Calculated properties

- MnPtTe2 (Imm2), +2.4% biaxial strain in the (001) plane: PBEsol volume per atom 22 Å³/atom
- GaAlB2As4 (Pmm2): LDA volume per atom 20 Å³/atom
- CaFeH3 (Pm-3m): r²SCAN volume per atom 9 Å³/atom
- cinnabar-type HgTe: PBEsol volume per atom 27 Å³/atom; vs observed: HgTe (F-43m): volume = 33.70 Å³/atom (diffraction)